First-principles data

With PBEsol, we obtain for Al₂GaInSb₄ (P1) (Cm ordered phase, 54% dissimilar pairs) a volume of 30.4 Å^3/atom.

With PBE, we obtain for dhcp cobalt a volume of 10.9 Å^3/atom. Measurements on Co (Fm-3m) find a volume of 11.13 Å³/atom (diffraction).

Calculations on NbZr₃C₄ (R3̄m) (+1% biaxial strain parallel to (0001)) with PET-OMat-S (machine-learned potential) yield a volume of 12.8 Å^3/atom.

Calculations on ordered Si₀.₁₂₅Ge₀.₈₇₅ (P4̄3m) (+0.8% biaxial strain parallel to (111)) with PET-OMAD-S (machine-learned potential) yield a volume of 22.7 Å^3/atom.

With WC, we obtain for ruthenium (at p = 4 GPa) a volume of 13.3 Å^3/atom. Measurements on Ru (P63/mmc) at ambient pressure find a volume of 13.55 Å³/atom (diffraction).

Calculations on ordered CdS₀.₅Se₀.₅ (P4/mmm) (+1.6% [001] uniaxial strain) with PBEsol+D3 yield a volume of 21.0 Å^3/atom.

With PW91, we obtain for TiGeO4 (Cmmm) (+1% biaxial strain in the (100) plane) a volume of 10.4 Å^3/atom.

With PBE+D3(BJ), we obtain for ordered Mo₀.₇₅W₀.₂₅S₂ (Imm2) (+0.5% [100] uniaxial strain) a volume of 17.4 Å^3/atom.

With r2SCAN, we obtain for SnTi₂PbO₆ (P4mm) a volume of 13.3 Å^3/atom.

With PBEsol, we obtain for Ba2TiSnO6 (P4/mmm) a volume of 13.4 Å^3/atom.

With r2SCAN, we obtain for Cu₂Ir₂MoW₃ (Pm) (-3% biaxial strain parallel to (010)) a volume of 13.8 Å^3/atom.

With MACE-MPA-0 (machine-learned potential), we obtain for NbTaLi₂O₆ (Fm3̄m) a volume of 12.6 Å^3/atom.

Calculations on ordered Sn₀.₂Si₀.₈ (Cm) (-0.5% biaxial strain parallel to (010)) with GFN1-xTB (tight binding) yield a volume of 23.4 Å^3/atom.

With Tersoff (force field), we obtain for ordered Si₀.₁Ge₀.₉ (Imm2) (-1% biaxial strain parallel to (100)) a volume of 22.0 Å^3/atom.

Calculations on GaInPSb (R3m) (+2.25% [0001] uniaxial strain) with SevenNet-l3i5 (machine-learned potential) yield a volume of 28.4 Å^3/atom.

With rev-vdW-DF2, we obtain for orthorhombic silicon diselenide a volume of 27.7 Å^3/atom. In the lab, it shows a volume of 28.25 Å³/atom (diffraction).

With PBEsol, we obtain for vanadium pentasulfide (I4/mmm) a volume of 28.3 Å^3/atom.

With rev-vdW-DF2, we obtain for HfSnO₃ (R3̄) (+1.5% biaxial strain parallel to (0001)) a volume of 17.4 Å^3/atom.

With LDA, we obtain for ordered Si₀.₅Ge₀.₅ (P6₃/mmc) a volume of 17.2 Å^3/atom.

Calculations on TaTi2C2Si (P-6m2) with SevenNet-0 (machine-learned potential) yield a volume of 12.4 Å^3/atom.

With LDA, we obtain for V₂MnCrO₈ (C2/m) (-0.5% biaxial strain parallel to (001)) a volume of 11.0 Å^3/atom.

With PBEsol, we obtain for InGaS3 (P63/mmc) a volume of 21.1 Å^3/atom.

Calculations on Al₂In₅Sb₇ (R3m) with PBE yield a volume of 34.6 Å^3/atom.

With r²SCAN+D3(BJ)-ATM, we obtain for kappa-alumina (+2% biaxial strain parallel to (001)) a volume of 9.2 Å^3/atom. In experiments on unstrained Al2O3 (Pna21), the volume is 9.03 Å³/atom (diffraction).

Calculations on MoOBr (F4̄3m) with PBE (remark: not the ground state) yield a volume of 22.6 Å^3/atom.

With PBEsol, we obtain for Ru₂CeSi₂ (I4/mmm) (-3% biaxial strain parallel to (100)) a volume of 16.0 Å^3/atom. In experiments on unstrained Ru2CeSi2 (I4/mmm), the volume is 17.15 Å³/atom (diffraction).

With MACE-MPA-0 (machine-learned potential), we obtain for WMoZn12 (R-3m) a volume of 16.2 Å^3/atom.

With PBEsol, we obtain for AlB2N2P (Imm2) a volume of 13.1 Å^3/atom.

With MACE-MPA-0 (machine-learned potential), we obtain for SrAg2Si2 (I4/mmm) (at 3 GPa) a volume of 20.0 Å^3/atom. As measured, SrAg2Si2 (I4/mmm) at ambient pressure has a volume of 20.11 Å³/atom (diffraction).

With PET-OMAD-S (machine-learned potential), we obtain for Nb₃AsP₂ (C2) a volume of 16.1 Å^3/atom.

Calculations on Ni₄Pd₃Ge₄Si (I4mm) (-1% biaxial strain parallel to (001)) with r2SCAN yield a volume of 13.6 Å^3/atom.

With PBEsol, we obtain for Al₄AgNi₂Co (Pmmm) a volume of 12.7 Å^3/atom.